crystal	space group	case	theory	remark	ω_max(Γ) [cm^-1]	expt.
ZrHf3C3N	Pmmm, #47	-	MACE-MPA-0 (machine-learned potential)	without LO-TO splitting	645	-
CdNi4Ce	F-43m, #216	uniaxially strained by -1.5% along [001]	PET-OMat-S (machine-learned potential)	without LO-TO splitting	291	-
Sc2AlTiO6	R32, #155	-	MACE-MPA-0 (machine-learned potential)	without LO-TO splitting	755	-
HfVN2	R-3m	-	PET-OMAD-S (machine-learned potential)	without LO-TO splitting	593	-
KInCu2O4	Amm2	-	SevenNet-0 (machine-learned potential)	without LO-TO splitting	602	-
cubic ZrBaO3	-	-	PBEsol	without LO-TO splitting	499	highest zone-centre phonon 520 cm⁻¹ (cubic perovskite, ceramic, IR spectroscopy)
MoW2Si6	C222, #21	-	PET-MAD-S 1.6 (machine-learned potential)	without LO-TO splitting	425	-
Ir3Ru3MoTi	P4mm, #99	-	MACE-MPA-0 (machine-learned potential)	without LO-TO splitting	210	-
LiBaTeF	P4/nmm, #129	-	PET-MAD-S 1.6+D3(BJ) (machine-learned potential)	without LO-TO splitting	379	-
WTa	Cmmm, #65	uniaxially strained by +3% along [100]	PET-OMAD-S (machine-learned potential)	without LO-TO splitting	192	-
Al3P2As	I-4m2	-	vdW-DF2	without LO-TO splitting	419	-
MoWS3Te	P3m1, #156	under biaxial strain of -1.5% in the (0001) plane	PET-OMat-S+D3(BJ) (machine-learned potential)	without LO-TO splitting	454	-